optB88-vdW predicts that HgCdTe2 (R3m) (on the lattice of PbCdTe2) (remark: doubtful: the gap is so narrow that the bands may be inverted) has an electron band mass of 0.05 m_e. PBE predicts that PtPdGeSi (P2_1/m, #11) has an average volume per atom of 16.0 Å³/atom. r2SCAN+rVV10 predicts that AuMnAs (P4/nmm, #129) (in the CuMnAs lattice) has a magnetic moment of 0.00 μB per atom. WC predicts that Re3Mn3Pt2 (Amm2, #38) (remark: doubtful) has an average DOS within approximately ±0.2 eV of the Fermi level of 0.457 states/eV per atom. HSE06@PBE gives In5AlP6 (Cm, #8) (uniaxially strained by -2% along [001]) a calculated lowest direct band-gap energy E_dir of 1.662 eV. PBEsol gives Ta6WGe7 (C2/m) a formation energy of 0.00 eV atom⁻¹. PBEsol predicts that La4FeCuO8 (Cmmm) (+1.6% biaxial strain in the (010) plane) has a longest Fe bond length in the first coordination shell of 1.897 Å and an ε⊥ (normal to the (010) plane) of -1.133 %. revPBE gives W5Mo2 (Fmmm, #69) (under biaxial strain of +2.25% in the (100) plane) a calculated Eg of 0.00 eV. PBEsol predicts that titanium aluminide (Pnma, #62) has an average DOS within approximately ±0.4 eV of the Fermi level of 0.709 states/eV per atom. LDA gives Mo2Se3Te (P3m1, #156) (uniaxially strained by -1.5% along [0001]) a total energy per atom referenced to zero strain of 1.019 meV/atom and a uniaxial stress (+ tensile, − compressive) of -1.107 GPa. PET-MAD-S 1.6 (machine-learned potential) gives NaMgAs (P4/nmm, #129) (uniaxially strained by -0.75% along [001]) an average volume per atom of 22.6 Å³/atom. As measured, unstrained NaMgAs (P4/nmm) has a volume of 23.26 Å³/atom (diffraction). MACE-MPA-0 (machine-learned potential) gives As2FeAlO6 (C2/m, #12) a K0 of 112 GPa.